Task: estimate the DFT (r2SCAN) result for C3Mo2W (No. 187).
Answer: volume per atom 10.4 Å³ per atom

Q: What does optB88-vdW give for AsMg2RbS (No. 119)?
A: The volume per atom is 31.2 Å³ per atom.

Task: estimate the DFT (PBE) result for Hf2S8SnZr (No. 12).
Answer: volume per atom 23.9 Å³ per atom

Task: estimate the SevenNet-l3i5 (machine-learned potential) result for O4SnZn2 (No. 55).
Answer: volume per atom 12.1 Å³ per atom

Task: estimate the MACE-MPA-0 (machine-learned potential) result for AlSi2SnY2 (No. 2).
Answer: volume per atom 21.1 Å³ per atom

Task: estimate the SevenNet-l3i5 (machine-learned potential) result for Mn8Ru4SiGe3 (P-43m).
Answer: volume per atom 12.7 Å³ per atom

Task: estimate the DFT (PBE) result for wurtzite CdTe (No. 186).
Answer: volume per atom 36.4 Å³ per atom
Experimentally, CdTe (F-43m) has a volume of 34.01 Å³/atom (diffraction).

Q: What does DFT (r2SCAN) give for AlGaN7Sc4Y (No. 8) (remark: doubtful: this method may have relaxed the cell to another structure than the given one)?
A: The volume per atom is 11.5 Å³ per atom.

Q: What does DFT (PBEsol) give for AlCo2Si2 (No. 164)?
A: The volume per atom is 12.2 Å³ per atom.

Q: What does rigid-ion Morse (force field) give for GeO16Si4Sn2Zr (No. 69)?
A: The volume per atom is 10.0 Å³ per atom.

Q: What does DFT (PBEsol) give for Cu3Au-type Pt3Zn?
A: The volume per atom is 14.5 Å³ per atom.
When it is measured, the volume is 14.75 Å³/atom (diffraction).

Q: What does rev-vdW-DF2 give for In4S4SeTe (No. 1)?
A: The volume per atom is 25.2 Å³ per atom.

Task: estimate the DFT (LDA) result for AlGaIn2O6 (No. 146).
Answer: volume per atom 10.7 Å³ per atom

Task: estimate the DFT (PBE) result for BiNa4NbO12Ta2 (No. 139).
Answer: volume per atom 13.0 Å³ per atom

Q: What does DFT (PBE) give for GeHfN8Si2Zr2 (No. 6)?
A: The volume per atom is 14.1 Å³ per atom.

Task: estimate the DFT (r2SCAN) result for Al10As12GaIn (No. 38).
Answer: volume per atom 23.3 Å³ per atom

Q: What does DFT (PBEsol) give for Co2Th (No. 191)?
A: The volume per atom is 17.1 Å³ per atom.

Q: What does DFT (PBE) give for CuPdSn2 (No. 58)?
A: The volume per atom is 20.5 Å³ per atom.

Q: What does MACE-MPA-0 (machine-learned potential) give for N4SiSnZn2 (No. 7)?
A: The volume per atom is 12.3 Å³ per atom.

Task: estimate the DFT (LDA) result for C (No. 166).
Answer: volume per atom 8.8 Å³ per atom
As measured, C (Fd-3m) has a volume of 5.67 Å³/atom (293 K, diffraction).

Task: estimate the DFT (PBEsol) result for GeSi3 (No. 5).
Answer: volume per atom 18.4 Å³ per atom

Task: estimate the DFT (LDA) result for GeSb2SeTe3 (No. 160).
Answer: volume per atom 28.6 Å³ per atom

Task: estimate the DFT (PBEsol) result for AlN2Sc (No. 141).
Answer: volume per atom 9.9 Å³ per atom

Q: What does Stillinger-Weber (force field) give for Cd4HgSSe5Zn (No. 1)?
A: The volume per atom is 26.4 Å³ per atom.

Task: estimate the PET-MAD-S 1.6 (machine-learned potential) result for As2GaIn (No. 156).
Answer: volume per atom 25.7 Å³ per atom

Q: What does MACE-MPA-0 (machine-learned potential) give for Pb4SSe3 (No. 221)?
A: The volume per atom is 29.5 Å³ per atom.

Q: What does DFT (PBE) give for AlHfN2F (P-6m2)?
A: The volume per atom is 11.8 Å³ per atom.

Task: estimate the PET-OMat-S (machine-learned potential) result for Sn3GeSi2N8 (Pm).
Answer: volume per atom 13.7 Å³ per atom

Q: What does PET-MAD-S 1.6 (machine-learned potential) give for body-centered cubic K?
A: The volume per atom is 75.4 Å³ per atom.
Experimentally, it has a volume of 75.62 Å³/atom (diffraction).

Q: What does DFT (PBE) give for TiSi2-type Ge2Ti?
A: The volume per atom is 16.2 Å³ per atom.
In experiments on it, the volume is 15.97 Å³/atom (diffraction).

Task: estimate the PET-MAD-S 1.6 (machine-learned potential) result for Al4AsP2Sb (No. 6).
Answer: volume per atom 23.2 Å³ per atom

Task: estimate the DFT (PBE) result for zinc-blende SiGe (F-43m).
Answer: volume per atom 22.1 Å³ per atom